We ran DFT (PBE) on the (110) face of lanthanum nickel silicide (LaNiSi) (I4₁md, no. 109) (film 7.4 angstroms in thickness) and found that its density of electronic states g(E) within roughly 0.2 eV on either side of the Fermi level is 0.704 states/eV per atom.

When ordered Hg₀.₅Zn₀.₅O (P3m1, no. 156) is calculated with DFT (PBEsol), the volume is 14 Å³ per atom.

We ran PET-MAD-S 1.6 (machine-learned potential) on the (112̄0) face of thallium titanium fluoride (Tl₂TiF₆) (P3̄m1, no. 164) (film 11.8 angstroms in thickness) and found that its surface energy σ is 0.3 J/m^2.

We ran HSE06@PBE on WSSe (P3̄m1, no. 164) and found that its calculated band-gap energy is 1.3 eV. When WSSe (P3m1) is measured, the optical gap is 1.84 eV (film, 1 layer, photoluminescence band centre).